Computed values

ordered Mg0.25Zn0.75S0.75Te0.25 [P3m1, no. 156], +1.5% strain applied along the [11-20] axis by PBEsol → volume 22.2 Å³/atom
Ni1 O1 [P63/mmc, no. 194] by PET-OMat-S (machine-learned potential) → volume 9.5 Å³/atom; vs expt.: Ni1 O1 (Fm-3m): volume 9.12 Å³/atom (diffraction)
C2 Nb1 Ti1 [R-3m, no. 166] by PET-OMAD-S (machine-learned potential) → volume 10.5 Å³/atom
Nb1 O3 Sr1 [Pm-3m, no. 221], under 10 GPa by PBEsol → volume 12.4 Å³/atom; vs expt.: Nb1 O3 Sr1 (Pnma) at ambient pressure: volume 13.07 Å³/atom (diffraction)
Ir by PBEsol → volume 14.1 Å³/atom; vs expt.: volume 14.15 Å³/atom (diffraction)
ordered Ta0.5Nb0.5As0.5P0.5 [Imm2, no. 44], (100) plane strained biaxially by +1% by LDA → volume 16.3 Å³/atom
HfGeO4 [P-4m2] by PBE → volume 10.8 Å³/atom; vs expt.: HfGeO4 (I41/a): volume 10.34 Å³/atom (diffraction)
ordered GaP0.5As0.5 [P3m1, no. 156], P3m1-ordered, unlike-pair fraction 33% by GFN1-xTB (tight binding) → volume 23.2 Å³/atom